Computed values

rSCAN gives GaLuO₃ in Pm-3m, No. 221 a volume of 11.0 Å³ per atom.
PET-OMat-S (machine-learned potential) predicts that AuAgCaSiTe₃Se in P1, No. 1 has a lowest optical phonon at the zone centre (negative if imaginary) of 15.66 cm⁻¹.
GGA-PBEsol gives ZnAg₂FeO₄ in P2/m, No. 10 (all spins aligned parallel) a volume of 11.6 Å³ per atom.
r²SCAN predicts that ScAuIn5 in P4/mmm (-2% uniaxial strain along [001]) has a volume of 23.3 Å³ per atom.
MS1 predicts that SnPu in Fm-3m, No. 225 (remark: not the ground state) has a formation energy of -0.04 eV per atom.
r²SCAN predicts that BiMnO₃ in Pm-3m, No. 221 (remark: doubtful) has a spin polarisation near the Fermi level of 37.87 %.
GW (G0W0@r²SCAN) predicts that PNi₂GaO₆ in R3, No. 146 has a calculated smallest direct gap of 3.617 eV.
r²SCAN gives Pd₅Ir in C2/m, No. 12 a volume of 14.8 Å³ per atom.
r²SCAN0 predicts that ordered Cd₀.₇₅Zn₀.₂₅Se₀.₂₅Te₀.₇₅ in P3m1, No. 156 has a calculated smallest direct gap of 2.214 eV.
r²SCAN gives PbCdTl₂S₄ in I-42m, No. 121 an elastic constant C13 of 15.71 GPa, an elastic constant C33 of 85.10 GPa, an elastic constant C44 of 8.47 GPa, a Poisson's ratio (Hill average) of 0.313, a longitudinal speed of sound in a polycrystal of 2.635 km/s and a transverse speed of sound in a polycrystal of 1.373 km/s.
r²SCAN predicts that Ta3W3Ru2 in Immm has a density of 16.75 g/cm³, a mean distance to the nearest neighbour of 2.682 Å, a lattice constant a of 3.197 Å, a lattice constant b of 4.533 Å, a lattice constant c of 17.73 Å and a mean distance from the Ru site to its 8 nearest neighbours of 2.723 Å.
GGA-PBEsol gives a two-dimensional crystal of ordered GeSe₀.₅Te₀.₅ (+3% uniaxial strain along the shortest lattice vector, other dimensions fixed) (remark: doubtful) an electron affinity of 3.82 eV.
HSE gives Lu2O2Cl5 in Cmmm (on the lattice of U2O2Cl5) a density of states within about 0.2 eV of the Fermi level of 0.912 states/eV per atom.
WC gives rock salt neptunium bismuthide a largest spin moment on one atom of 3.615 μB. When NpBi (Fm-3m) is measured, the ordered moment is 2.48 μB (for Np, neutron diffraction).
SevenNet-l3i5 (machine-learned potential) gives SnAgNi₂ in Ama2, No. 40 a bulk modulus of 121 GPa.
GGA-PBEsol gives LiNiGa6 in P4/mmm a calculated band gap of 0.00 eV.
r²SCAN gives ordered ZnS₀.₅Se₀.₂₅Te₀.₂₅ in I-42m, No. 121 a volume of 22.4 Å³ per atom.
LDA predicts that FeCo2Al3 in I4/mmm (I4/mmm order with 67% unlike pairs) has a bulk modulus of 209 GPa.
SevenNet-0 (machine-learned potential) gives vanadium monotelluride (VTe) in Cmcm, No. 63 (+2.4% strain along the [100] axis, no transverse cell relaxation) (remark: doubtful: it relaxed to a cell whose proportions differ from the given one's by over 8%) an energy relative to the unstrained cell of 4.103 meV/atom and a uniaxial stress, positive in tension of 2.494 GPa.
r²SCAN gives Ni₄Co₃ in I4/mmm, No. 139 a density of states within about 0.2 eV of the Fermi level of 0.891 states/eV per atom, a spin polarisation near the Fermi level of -71.68 % and a largest spin moment on one atom of 1.912 μB.
GLLB-SC predicts that magnesium germanium arsenide (MgGeAs₂) in I-42d, No. 122 (+2.4% (100) biaxial strain, out-of-plane dimension fixed) has a hole mass (harmonic mean over directions) of 0.196 m_e.
r²SCAN gives AuHf₅ in C2/m, No. 12 a density of states within about 0.2 eV of the Fermi level of 1.131 states/eV per atom.
PET-OMat-S (machine-learned potential) predicts that Hf3SbN in Pm-3m has a volume of 17.8 Å³ per atom.
GGA-PBEsol predicts that Cd₂Au₂ScY in P4/mmm, No. 123 has a density of states within about 0.2 eV of the Fermi level of 0.459 states/eV per atom.
HSE gives L12 uranium trialuminide (+2.25% strain along the [001] axis, no transverse cell relaxation) (remark: not the ground state; doubtful; without LO-TO splitting) a highest zone-center phonon frequency of 260 cm⁻¹.
rev-vdW-DF2 predicts that WV3S4Te4 in P-6m2 has a density of states within about 0.4 eV of the Fermi level of 0.616 states/eV per atom, a spin polarisation near the Fermi level of -13.49 % and a largest spin moment on one atom of 0.750 μB.
optB88-vdW gives Mo2As2P in Imm2 (Imm2 order with 30% unlike pairs) a density of states within about 0.4 eV of the Fermi level of 0.272 states/eV per atom.
r²SCAN+D3(BJ) predicts that VSrI₄ in P2/m, No. 10 has a mean distance from the Sr site to its 6 nearest neighbours of 3.237 Å.
r²SCAN gives MoTaN in P4/nmm, No. 129 (pressure: 6 GPa) a calculated band gap of 0.00 eV.
GGA-PBEsol gives Sn₂Cu₃NiCo₂ in Pm, No. 6 (+0.5% axial strain in the [001] direction) a net magnetic moment of 0.23 μB per atom.
rev-vdW-DF2 gives MoPt₃Se₆Te₂ in Pmm2, No. 25 (cell parameters taken from W₃MoSe₆Te₂) a density of states within about 0.4 eV of the Fermi level of 0.569 states/eV per atom.
GGA-PBEsol predicts that SnZnCa₂ in Fm-3m, No. 225 has a lattice constant a of 7.428 Å, a density of 4.282 g/cm³ and a mean distance to the nearest neighbour of 3.217 Å.